## Na₂CaTa₂Nb₂O₈ (P2/m, monoclinic)
DFT-HSE06 results
computed band gap: 2.13 eV

## RbLi₂I₂Br (P-4m2, tetragonal)
r2SCAN+rVV10 results
calculated density: 3.69 g/cm3
formation energy with respect to competing phases: 20 meV atom⁻¹
atomization energy per atom: 3.00 eV per atom

## ordered Hg₀.₅Cd₀.₂₅Zn₀.₂₅Te (I-42m, tetragonal), temperature: 300
Boltzmann equation in r2SCAN+rVV10 results
κl,avg (300 K, phonon BTE, r2SCAN): 0.89 W/(m·K)
minimum principal component of κph(300 K) from the BTE at the r²SCAN level: 0.72 W/(m·K)
ratio of maximum to minimum directional lattice thermal conductivity at 300 K from the Boltzmann transport equation with the r2SCAN functional: 1.35
mean relative phonon linewidth at 300 K (BTE, r2SCAN): 5.29 %
Wigner coherence term as a fraction of the total lattice thermal conductivity at 300 K (r2SCAN, Boltzmann transport): 11.00 %

## BaPt₂P (I4₁/amd, tetragonal)
r2SCAN+rVV10 results
ΔEf: -1.00 eV per atom

## Fe₂TiO₅ (ferric titanate) (C2/c, monoclinic)
a learned potential, harmonic, on a structure that the potential relaxed and DFT didn't results
wavenumber of the lowest-lying q = 0 optical phonon computed with an ML potential (negative for an unstable mode): 85 cm-1
maximum phonon frequency at Γ from a machine-learned interatomic potential (no NAC): 763 cm-1
MLIP-predicted frequency of the softest cell-doubling mode (negative for an unstable mode): 61 cm-1
frequency of the most unstable phonon mode with a machine-learned interatomic potential (negative, or 0 if all modes are stable): 0 cm-1
highest phonon wavenumber calculated with a machine-learning force field: 773 cm-1
⟨ωph⟩ (ML potential): 373 cm-1

## SnO (tin monoxide) (R3, rhombohedral)
HSE06, on the structure from r2SCAN+rVV10, of the electrons alone, at long wavelengths results
HSE06 birefringence: 0.145
refractive index from the HSE06 hybrid functional: 2.595
experiment: SnO (P4/nmm): refractive index 2.78 (at 589 nm)

## GdNb₃O₆ (P6₃22, hexagonal), (0001) surface
DFT-r2SCAN results
remark: may be polar
surface formation energy: 2.01 J/m^2

## Ba₂Si₃Te₂O₁₂ (Fdd2, orthorhombic), (0 1 1) surface
DFT-r2SCAN results
remark: perhaps lowered by a distortion
surface formation energy: 0.82 J/m^2

## HgTi₂O₅ (P-1, triclinic), (1 1 -1) surface
DFT-r2SCAN results
surface formation energy: 0.46 J/m^2

## perovskite rubidium copper trifluoride (I4/mcm, tetragonal)
DFT-r2SCAN results
bulk modulus: 51 GPa

## CoAl5Te3O18 (C2/m)
r2SCAN, from the elastic constants results
vL (polycrystal): 8.75 km/s
vt (polycrystal): 5.12 km/s
elastic Debye temperature: 785 K

## AlRhO3 (R3m)
DFT-r2SCAN results
optical dielectric constant calculated with r2SCAN: 5.70

## ordered Cs₂Ga₀.₅Al₀.₅Bi₂ (Pnma, orthorhombic), temperature: 300
DFT-r2SCAN results
c-axis phonon thermal conductivity κph at T = 300 K (Boltzmann transport equation, r²SCAN meta-GGA): 0.38 W/(m·K)

## ordered PbHf₀.₅Ti₀.₅O₃ (R3, rhombohedral)
r2SCAN with independent particles and HSE06's gap, at 589 nm results
birefringence at 589 nm (if below the direct band gap): 0.080
real part of the refractive index at 589 nm (provided the direct gap exceeds the photon energy): 2.06

## rock-salt calcium oxide
PBE0 results
mean atomic volume: 13.8 Å3/atom
experiment: volume 13.94 Å³/atom (298 K, diffraction)

## Cs₄Rb₂Ti₂O₇ (P2₁/c, monoclinic), (1 0 1) surface
DFT-r2SCAN results
surface formation energy: 0.23 J/m^2